orthorhombic W<sub>2</sub>MoO<sub>9</sub> (space group No. 65), biaxially strained by -1.5% in the (001) plane by DFT (r2SCAN) => volume per atom 14.6 Å3/atom
rhombohedral InAlPSb (space group No. 160) by DFT (r2SCAN) => volume per atom 27.5 Å3/atom
orthorhombic CsHgSbSe<sub>3</sub> (space group No. 36), biaxially strained by -1% in the (100) plane by PET-OMat-S (machine-learned potential) => volume per atom 33.7 Å3/atom
orthorhombic GeSi<sub>3</sub> (space group No. 31), biaxially strained by +1.5% in the (010) plane by DFT (PBEsol) => volume per atom 21.1 Å3/atom
rhombohedral Sc<sub>4</sub>InN<sub>5</sub> (space group No. 166), biaxially strained by +1.5% in the (0001) plane by DFT (PBEsol) => volume per atom 11.7 Å3/atom
anatase-type SnO<sub>2</sub> by DFT (PBE) => volume per atom 14.2 Å3/atom; vs observed: SnO2 (P42/mnm): volume 11.91 Å³/atom (diffraction)
rocksalt ScN, biaxially strained by +3.6% in the (001) plane by PW91 => volume per atom 12.1 Å3/atom; vs observed: unstrained ScN (Fm-3m): volume 10.94 Å³/atom (diffraction)
tetragonal TiNbRuCo (space group No. 99) by PET-OMat-S (machine-learned potential) => volume per atom 14.7 Å3/atom